Formula & Symmetry & System & Functional & Remark & Result & lab value \\
\hline
L12 AuCu3 & Pm-3m & (111) surface, 8.7 Å film & PBE+D3(BJ) & - & work function 4.83 eV & - \\
MgCd3Zn4O8 & P3m1 & Ni substituting for Zn (site 2 of 2), 12.5% Ni & PBEsol & - & net spin moment of the cell 2.063 μB; largest spin moment on one atom 1.551 μB & - \\
rutile (titanium(IV) oxide) & - & (100) surface, 4.6 Å thick film & PBE & - & electron affinity 4.89 eV & TiO2 (rutile, P42/mnm): electron affinity = 4 eV (single crystal, vacuum-reduced n-type, derived using Au work function 4.9 eV, Au Schottky barrier height) \\
trigonal AgAl(10-10) surface & No. 164 & 5.1 Å thick film & r2SCAN & doubtful & density of states within about 0.2 eV of the Fermi level 0.378 states/eV per atom & - \\
scrutinyite-type tin(IV) oxide & - & - & r2SCAN & - & volume 11.9 Å³ per atom & SnO2 (P42/mnm): volume = 11.92 Å³/atom (diffraction) \\
cubic In3GaN4 & No. 215 & - & GFN1-xTB (tight binding) & - & transverse speed of sound in a polycrystal 2.428 km/s; elastic Debye temperature 320.4 K & - \\
hexagonal Ti3Se4 & No. 176 & P_Se (4-fold site), 1 out of 16 & BLYP & doubtful: it includes the strain energy of another functional's geometry & substitution energy 0.73 eV & - \\
triclinic InGaAlAs3 & No. 1 & In_As^× (site 3 of 6), 24 atoms/cell & PBEsol & doubtful & net spin moment of the cell 0.102 μB; largest spin moment on one atom 0.014 μB & - \\
rhombohedral Sb2STe2 & No. 160 & sheet, 1 ML & BLYP & doubtful & electron affinity 3.68 eV & - \\
cubic aluminum monophosphide & - & - & MACE-MPA-0 (machine-learned potential) & - & volume 20.7 Å³ per atom & - \\
BaCu2S2 & I4/mmm & Rb substituting for Ba, 1 in 5 & r2SCAN & - & theoretical widest gap near the Fermi level 1.133 eV; theoretical gap between filled and empty levels 0.000 eV & undoped BaCu2S2 (phase not stated): band gap = 2.3 eV \\
cubic Hf3GeO8 & No. 215 & Zr_Hf, 1 out of 6 & revPBE & doubtful: it includes the strain energy of another functional's geometry & substitution energy -0.03 eV & - \\
Mg4ZnS3Se2 & Cm & - & PBEsol & - & volume 23.1 Å³ per atom & - \\
tetragonal ZrTiN2 & No. 123 & V_Zr^×, 32 atoms/cell & r2SCAN & - & density of states within about 0.4 eV of the Fermi level 0.393 states/eV per atom & - \\
Al5P3As2 & Imm2 & (100) surface, 7.9 Å film & HSE06@PBE & - & ionization energy 6.06 eV & - \\
zinc diphosphide & - & (001) film, film thickness ~14 Å & PBE+D3(BJ) & - & ionization energy 5.03 eV & - \\